DFT results

## Nb2VNi in Ama2
HSE06 results
computed VBM–CBM gap: 0.00 eV

## 2H-TaSe2 in P63/mmc, -3% uniaxial strain along [11-20]
HSE06+D3(BJ) results
computed VBM–CBM gap: 0.00 eV
expt.: unstrained TaSe2 (2H, P63/mmc): band gap = 0 eV (a metal, no gap)

## MoAl2SbO8 in Cmmm, on the lattice of MoIn2SbO8
TASK results
computed VBM–CBM gap: 0.00 eV

## B20 ruthenium monosilicide, (111) biaxial strain, ε = +1.5%
HSE06 results
computed VBM–CBM gap: 0.73 eV
expt.: unstrained RuSi (P213): band gap = 0.26 eV (electrical transport)